Computed values

At the RPBE level, monoclinic Mo₂S₃ (P2₁/m) shows a volume of 17.2 Å^3/atom. Experimentally, it has a volume of 16.48 Å³/atom (diffraction).
According to LC-ωPBE, delta-Er₂S₃ (P2₁/m) (single point on the r2SCAN geometry) (remark: 4f levels left out) has a calculated min. direct gap of 7.10 eV. When it is measured, the band gap is 2.58 eV (monoclinic, single crystal).
According to r2SCAN, gamma'-MoC (P6₃/mmc) has a volume of 10.5 Å^3/atom.
According to PBE+D3, tetragonal Zr₂Co (I4/mcm) has a spin moment of zirconium of 0.00 μ_B and a spin moment of cobalt of 0.00 μ_B.